First-principles data

We ran rSCAN on In4Ga2As3Sb3 (C2) (remark: doubtful: it includes the strain energy of another functional's geometry) and found that its formation energy is -0.3 eV/atom. When cubic perovskite caesium lead bromide is calculated with DFT-r2SCAN, the volume is 42 Å³/atom. In experiments on it, the volume is 40.45 Å³/atom (diffraction). When the (11-20) surface of Ca2PI (R-3m) (4.3 Å film) is calculated with DFT-PBE, the ionization energy is 4.0 eV. We ran DFT-PBE on a neutral Ti vacancy (site 2 of 3) in Ba2SrTi3O9 (P4mm) (30-atom cell, from the pure elements) (remark: doubtful) and found that its formation energy is 14.7 eV. We ran DFT-PBEsol on Si replacing C (SiC) (next to 2 Mo and 4 W) in WMoC (I-4m2) (sublattice concentration 1/10) and found that its substitution energy is 3.8 eV. We ran PET-OMat-S (machine-learned potential) on neutral interstitial Te (Te_i) in PtTe (R-3m) (Te-rich case, periodic cell with 28 atoms) and found that its formation energy is 1.4 eV. When a 2D slab of BiSb3STe5 (Cm) (2L) is calculated with PBE+D3(BJ), the mean distance to the nearest neighbour is 2.812 Å, the height between the outermost atoms is 9.742 Å and the mean spacing of the layers is 6.150 Å. When the (100) surface of GaPO4 (I-4) (9.9 Å film) is calculated with DFT-HSE06, the theoretical band gap is 5.1 eV. Experimentally, bulk GaPO4 (P3121) has a band gap of 7.1 eV. When the (100) KLaHf2O6 surface (Imm2) (slab thickness = 5.9 Å) is calculated with HSEsol, the ionization energy is 6.3 eV. We ran DFT-PBEsol on the (311) surface of strontium boride (SrB6) (Pm-3m) (slab thickness = 3.8 Å) and found that its surface energy is 2.3 J/m2. When N replacing O (NO) (site 1 of 3) in ordered PbZr0.5Ti0.5O3 (I4mm) (dopant: N, 16.7%) is calculated with rSCAN, the net spin moment of the cell is 0.999 μB and the largest spin moment on one atom is 0.557 μB. We ran PBE0@PBE on the (010) monoclinic zirconium(IV) oxide surface (slab thickness = 10.4 Å) and found that its electron affinity is 1.0 eV. In the lab, ZrO2 (phase not stated) shows an electron affinity of 2.5 eV. We ran revPBE on a neutral H vacancy (VH) (4-fold site) in cotunnite-type calcium dihydride (24-atom supercell) (remark: doubtful) and found that its net spin moment of the cell is 0.000 μB and its largest spin moment on one atom is 0.000 μB. When zinc-blende AlP (F-43m) is calculated with PBE+D3(BJ), the volume is 20 Å³/atom. When the (101) CaCo2As2 surface (I4/mmm) (slab thickness = 7.5 Å) is calculated with DFT-PBE, the mean distance to the nearest neighbour is 2.404 Å, the distance between the film's outermost nuclei is 6.558 Å and the shortest distance between two atoms is 2.228 Å. When Ba2CaF6 (P-3m1) is calculated with DFT-PBEsol, the lattice constant a is 4.208 Å, the lattice constant c is 10.18 Å, the density is 4.559 g/cm³, the mean distance to the nearest neighbour is 2.477 Å and the shortest distance between two atoms is 2.274 Å. We ran DFT-r2SCAN on Sc3Ga2B4Al3N12 (P3) and found that its hole mass (harmonic mean over directions) is 1.175 m_e. When Cd3F2Br4 (I4/mmm) is calculated with LAK (remark: doubtful: it includes the strain energy of another functional's geometry), the formation energy is -1.6 eV/atom. When Sb replacing Sn (SbSn) in rhombohedral K2Sn2O3 (sublattice concentration 1/8) is calculated with DFT-PBE (remark: doubtful), the net spin moment of the cell is 0.250 μB and the largest spin moment on one atom is 0.031 μB. When the (100) Si2CN4 surface (Aea2) (slab thickness = 5.5 Å) is calculated with DFT (LDA), the electron affinity is 3.3 eV. We ran PET-OMat-S (machine-learned potential) on Ti2TaNiPd2Ge3 (Amm2) and found that its formation energy is -0.6 eV/atom. When a (001) slab of TiAl2 (≈12 Å thick, Al → Si substitution at the outermost Al sites) is calculated with PW91, the density of states within about 0.2 eV of the Fermi level is 0.524 states/eV per atom. When neutral Te on the S site (TeS) (site 1 of 2) in SnSTe (P3m1) (24-atom cell, μ_i = μ_i(pure element)) is calculated with MACE-MPA-0 (machine-learned potential) (remark: doubtful: it includes the strain energy of another functional's geometry), the formation energy is 0.5 eV. We ran DFT-PBE on the (110) Nb2RhGa surface (Pmmm) (slab thickness = 6.9 Å) and found that its work function is 4.7 eV.